Calculated properties

* CrPb2 (P6_222, #180): GGA-PBEsol volume 25 Å³ per atom
* cubic sodium tetraselenoantimonate (I-43m, #217), (001) in-plane biaxial strain of +0.5%: GGA-PBEsol volume 25 Å³ per atom [experiment: unstrained Na3SbSe4 (I-43m): volume 26.38 Å³/atom (diffraction)]
* pyrite-type gold diantimonide, at 4 GPa: GGA-PBE volume 25 Å³ per atom [experiment: AuSb2 (Pa-3) at ambient pressure: volume 24.60 Å³/atom (diffraction)]
* B2PSb (P-4m2, #115), at 2 GPa: GGA-PBEsol volume 14 Å³ per atom
* Au2AgIn (P3m1): PET-OMAD-S (machine-learned potential) volume 18 Å³ per atom
* MnP-type platinum monosilicide: PET-OMAD-S (machine-learned potential) volume 15 Å³ per atom [experiment: volume 14.79 Å³/atom (diffraction)]
* MgAgAs-type LuPtSb: GGA-PBEsol volume 22 Å³ per atom
* tetragonal platinous sulfide, under uniaxial strain of -1.5% in the [001] direction: GFN1-xTB (tight binding) (remark: doubtful: it relaxed to a cell whose proportions differ from the given one's by over 8%) volume 19 Å³ per atom [experiment: unstrained PtS (P42/mmc): volume 18.36 Å³/atom (diffraction)]
* rock-salt yttrium monoantimonide: RPBE volume 31 Å³ per atom [experiment: volume 29.28 Å³/atom (diffraction)]
* GaB2N2P (P3m1, #156): LAK volume 10 Å³ per atom
* YTl (R-3m): WC volume 26 Å³ per atom [experiment: YTl (Pm-3m): volume 26.39 Å³/atom (diffraction)]
* IrO2 (P42/mnm), +0.8% biaxial strain in the (001) plane: LDA volume 10 Å³ per atom [experiment: unstrained IrO2 (P42/mnm): volume 10.68 Å³/atom (diffraction)]